DFT results

Formula  Space group  System  experimental value  Theory  Result
ordered Si0.5Sn0.5  Fmmm  neutral point defect H_i, 32-atom host supercell  -  BEEF-vdW  mean density of states in a window of roughly ±0.4 eV centred on E_F 0.184 states/eV per atom
Sr2SnO4  P42/ncm  W substituting for Sn, 1 in 4  undoped Sr2SnO4 (Cmce): optical gap 4.6 eV (roughly, at an unstated temperature, by optical absorption)  r²SCAN  computed widest DOS gap near the Fermi level E_F 2.888 eV; computed HOMO-LUMO gap 0.194 eV
(100)-oriented CoCu2Sr2O2S2 surface  I4/mmm  3.8-Å-thick slab  -  MACE-MPA-0 (machine-learned potential)  surface energy γ 0.6 J m⁻²
(11-20)-oriented RuV2 surface  P-3m1  10.3-Å-thick slab  -  HSE12s  mean density of states in a window of roughly ±0.2 eV centred on E_F 0.773 states/eV per atom
Pt2MoGe3  Pmc21  -  -  PBEsol  θ_D from elastic constants 348.3 K
KGeF2Cl  P21/m  -  -  HSE06  computed band gap 4.7 eV
SnNi2Te2  P63/mmc  -  -  r²SCAN+D3(BJ)  mean atomic volume 20 Å³/atom
(10-10)-oriented Ga3Co2Ti3 surface  P-62m  22.8-Å-thick slab  -  r²SCAN  mean density of states in a window of roughly ±0.2 eV centred on E_F 0.604 states/eV per atom
SnCo2Sc  P4/mmm  -  -  HSE06  computed band gap 0.0 eV
Cu2Sb2S5  C2/m  -  -  PBEsol+DMFT  largest long-lived d-shell local moment in the paramagnetic state 0.026 μB; largest instantaneous d-shell moment m_inst 0.450 μB; m*/m_band 1.011
Rb3RhH6  Fm-3m  (110) surface, 12.2 Å film  -  HISS  IP 5.1 eV
Sc2Mn2CSi2  I4/mmm  neutral C vacancy, 35-atom cell, from the pure elements  -  PBEsol  E_f 0.3 eV
hexagonal diamond Si  P63/mmc  -  a = 3.8, c = 6.28 Å (δ-Si, α-La type, decompressed from β-Si)  r²SCAN  a-axis length 3.829 Å; c-axis length 6.336 Å
ZrMn6Ge6  P6/mmm  -  ordered moment 2.15 μB (for Mn, 2 K, neutron powder diffraction)  r²SCAN  mean density of states in a window of roughly ±0.4 eV centred on E_F 0.345 states/eV per atom; spin polarisation of the electronic states near the Fermi level 7.05 %; largest single-site spin moment (m_max) 2.381 μB
CaTi2O4-type Al2MgO4  -  point defect Zn_Al, 1 in every 20 substituted  -  HSE06  a-axis length 2.783 Å; lattice parameter b 9.202 Å; c-axis length 9.365 Å; mean distance between the dopant and its 6 nearest neighbours 2.048 Å; ΔV_atom/V_atom 0.921 %
(10-10)-oriented Co3FeY2 surface  P63/mmc  4.4-Å-thick slab  -  LDA+SOC  magnetization M 0.9 Bohr magnetons per atom